Calculated properties

- Hf1 Nb1 Se8 W2 (Pmm2): GFN1-xTB (tight binding) (remark: doubtful: it relaxed to a cell whose proportions differ from the given one's by over 8%) V/N 19.9 A^3/atom
- Au1 Sn3 Zr5 (P63/mcm): SevenNet-l3i5 (machine-learned potential) second-order elastic constant C44 34.73 GPa, VRH Poisson's ratio 0.321, longitudinal acoustic velocity (polycrystalline average) 4.373 km/s, transverse wave speed c_T in a polycrystalline solid 2.247 km/s, Debye temperature (elastic) 266.7 K
- ordered W0.5Mo0.5S2 (R3m), +1% isotropic strain within the (0001) plane: GFN1-xTB (tight binding) (remark: doubtful: it relaxed to a cell whose proportions differ from the given one's by over 8%) m_e* 0.82 m0
- Cd1 Pb1 S2 (P3m1), using the PbCdSe2 cell parameters: PBEsol (remark: doubtful) directionally averaged hole effective mass (harmonic mean) 0.856 m0
- orthorhombic tridymite (silicon(IV) oxide) (C2221): PBEsol longest Si–neighbour distance in the first coordination sphere 1.621 angstrom
- Hf1 Pt1 Ru1 Si2 (I-4m2): PET-OMat-S (machine-learned potential) ΔE_f -0.78 eV/atom
- Fe1 Mn1 Pd1 Pt1 (Cmmm), under biaxial strain of +2% in the (001) plane, other dimensions fixed: PBEsol magnetic moment per atom 1.84 Bohr magnetons per atom
- BiSbSe3, sheet, +2% uniaxial strain along a shortest lattice vector: LDA (remark: doubtful) electron affinity (EA) 5.39 eV
- 3R-molybdenum(IV) selenide, -1% isotropic strain within the (0001) plane: LDA (remark: without LO-TO splitting) highest optical phonon frequency at Γ 355 1/cm [experiment: MoSe2 (bilayer, P63/mmc): highest zone-centre phonon = 354 cm⁻¹ (few layers, 2 layers, 4 K, near-resonant Raman)]
- Fe1 Mn3 Zn4 (P4/mmm), +1% isotropic strain within the (001) plane: PBEsol lattice parameter a 5.333 angstrom, lattice parameter c 3.546 angstrom, crystal density 7.939 g/cm³, average nearest-neighbor distance 2.584 angstrom, min. Mn–1NN distance 2.588 angstrom, longest Mn–neighbour distance in the first coordination sphere 2.666 angstrom
- In1 Nb1 S4 (R-3m): PET-MAD-S 1.6 (machine-learned potential) V/N 20.4 A^3/atom
- ordered ZnS0.5Se0.5 (P3m1), +3% isotropic strain within the (0001) plane: GW (G0W0 from PBEsol) calculated direct band gap 2.510 eV
- Ba2FeTaO6 (P4/mmm), +1.2% uniaxial strain along [100]: PBE (remark: not the ground state) V/N 14.0 A^3/atom
- Hg1 Pb1 Te2 (P3m1): rVV10 calculated energy gap 0.20 eV
- Ge3Si (P3m1), +2.25% shear strain between [0001] and [11-20]: PBEsol energy difference ΔE with respect to the unstrained lattice 1.343 meV/atom, tangential stress 0.889 GPa
- MoW (P3m1): r2SCAN V/N 16.3 A^3/atom